Sc2Ga (P63/mmc) by r²SCAN → (ρλ)_max (worst transport axis) 22.9 ×10⁻¹⁶ Ω m², spin polarisation of the current 49 %
Co2Pt (#141) by r²SCAN → free-carrier plasma frequency 5.22 eV, root mean square (RMS) electron velocity on the Fermi surface 4.00 ×10⁵ m/s, interconnect figure of merit ρλ 9.93 ×10⁻¹⁶ Ω m², lowest plasma frequency ωp 4.82 eV, Drude plasma energy (maximum over directions) 5.41 eV, resistivity–mean free path product along the best axis 8.84 ×10⁻¹⁶ Ω m²
Ba3CrPu2O9 (#156) by r2SCAN+U → average Bader volume of Ba 23.0 Å^3, average Bader volume of Cr 7.9 Å^3, average Bader volume of Pu 14.6 Å^3, average Bader volume of O 13.5 Å^3
Sc8PSe3S4 (#166) by r²SCAN → average Bader volume of Sc 11.0 Å^3, average Bader volume of P 27.1 Å^3, average Bader volume of Se 28.4 Å^3, average Bader volume of S 25.3 Å^3
PtTe2 (#186) by r2SCAN+rVV10 → nearest-neighbour Pt–Te distance 2.69 Å
K2Sc2TeS6 (#12) by r2SCAN+rVV10 → shear modulus G 26.2 GPa, Young's modulus E 65.1 GPa, Poisson's ratio σ 0.24, crystallographic density Dx 2.93 g/cm^3, inverse volume compressibility 40.6 GPa, A^U 0.99
TaCrB2 (#38) by r²SCAN → ħω_p (intraband, unscreened) 4.93 eV, minimum unscreened ħω_p over polarizations 4.33 eV, lowest plasmon energy ħω_pl 23.65 eV, solar absorptivity of the opaque material 44 %, T_lum (film thickness 10 nm) 24 %, spectral width of the hyperbolic regime 0.00 eV
MgWFe4 (#216) by r²SCAN → average Bader volume of Mg 5.1 Å^3, average Bader volume of W 20.0 Å^3, average Bader volume of Fe 13.3 Å^3
ScCu2Au8 (#12) by r²SCAN → interband ε2 at 0.5 eV 84, interband ε2 at 0.75 eV 49, interband ε2 at 1 eV 43, interband ε2 at 1.25 eV 38, interband ε2 at 1.5 eV 31, interband ε2 at 2 eV 17
LiNbO3-type MnTiO3 by r2SCAN+U → conduction-band effective mass 3.40 m_0
TiSe2 (#166) by r2SCAN+rVV10 → ħω_p (intraband, unscreened) 1.80 eV, minimum unscreened ħω_p over polarizations 0.62 eV, lowest plasmon energy ħω_pl 6.83 eV, plasmonic quality factor −ε1/ε2 at 633 nm 0.11, solar absorptivity of the opaque material 59 %, T_lum (film thickness 10 nm) 59 %; vs lab value: TiSe2 (P-3m1): plasma energy 0.992 eV (single crystal, in the basal plane, 300 K, Drude-Lorentz fit to infrared reflectance)
ScHf4Co5 (P4/mmm) by r²SCAN → (ρλ)_max (worst transport axis) 19.6 ×10⁻¹⁶ Ω m², spin polarisation of the current 73 %
Fr5Rb3H8 (#166) by r2SCAN+rVV10 → V/N 30.4 A^3/atom
Cs2MoSe4 (Pnma) by HSE06 → calculated bandgap 1.85 eV
Ti4NiZn (#123) by r²SCAN → shear modulus G 58.9 GPa, Young's modulus E 154 GPa, Poisson's ratio σ 0.31, crystallographic density Dx 5.72 g/cm^3, inverse volume compressibility 134 GPa, A^U 1.4
Au3GaSn2 (#139) by r²SCAN → ħω_p (intraband, unscreened) 9.20 eV, minimum unscreened ħω_p over polarizations 9.02 eV, lowest plasmon energy ħω_pl 10.46 eV, plasmonic quality factor −ε1/ε2 at 633 nm 1.2, solar absorptivity of the opaque material 15 %, T_lum (film thickness 10 nm) 16 %
Y2FeAlO6 (#14) by r2SCAN+U → net magnetization 0.00 μ_B/atom
LiCa2ScTe4 (#10) by r2SCAN+rVV10 → calculated smallest direct gap including spin–orbit coupling (SOC) 0.46 eV
K3Fe2O4 (#43) by r2SCAN+U → V/N 15.9 A^3/atom; vs lab value: K3Fe2O4 (Fddd): volume 16.22 Å³/atom (diffraction)
FeIr2Al4 (#166) by r²SCAN → Fe-site Vzz -6.94 ×10²¹ V/m², EFG asymmetry parameter η at the Fe site 0.00
Ca3Ni4Zn2 (C2/m) by r²SCAN → DOS(EF) 0.47 per eV per atom
NdC6N9 (#63) by r²SCAN → average Nd Bader charge 2.34 e, average C Bader charge 1.79 e, average N Bader charge -1.45 e
Y2Si (Pnma) by r²SCAN → V/N 25.5 A^3/atom
La2PdCu3Ge4 (#115) by r²SCAN → average La Bader charge 1.56 e, average Pd Bader charge -0.69 e, average Cu Bader charge -0.26 e, average Ge Bader charge -0.41 e
CaCo2Ga5 (#71) by r²SCAN → dip position in the reflection spectrum 410 nm, reflectivity at the dip wavelength 42 %
La2Mg3Sn4 (#64) by r²SCAN → absorption cross section per particle volume (C_abs/V) for a small sphere immersed in water, 400 to 700 nm 15 μm²/μm³, absorption cross section per particle volume (C_abs/V) for a small sphere immersed in water, 700 to 1350 nm 5.1 μm²/μm³
Y2PdIn8 (#123) by r²SCAN → DOS(EF) 0.38 per eV per atom
ScZrRuIr (#216) by r²SCAN → elastic tensor component C11 320 GPa, elastic tensor component C12 120 GPa, elastic tensor component C44 80.3 GPa
Ba3Mg2P4 (#12) by r2SCAN+rVV10 → DOS(EF) 0.017 per eV per atom
SrAu11Ge (#12) by r²SCAN → V/N 19.4 A^3/atom
BaPd4Ga4 (I4/m) by r²SCAN → n(Ga 4p) per atom summed over filled states 2.2, centre of gravity of the occupied Ga 4p states with respect to the Fermi energy -3.11 eV
LiPdF6 (#148) by r²SCAN → interband ε2 at 3 eV 1.2, interband ε2 at 5 eV 3.6